V2(PO4)3 in P21/c
functional: r2SCAN+U
cell volume per atom: 12.0 Å^3/atom
experiment: volume = 12.20 Å³/atom (diffraction)

BiZnIn2O6 in R3
functional: r2SCAN
electron effective mass: 1.40 m_e

Hg3As2Br2 in P-1
functional: r2SCAN+rVV10
E(VB) − E(VB−1): 1.30 eV

Ba3Lu2O5Te in P4/mmm, no. 123
functional: r2SCAN
heat of formation: -3.19 eV atom⁻¹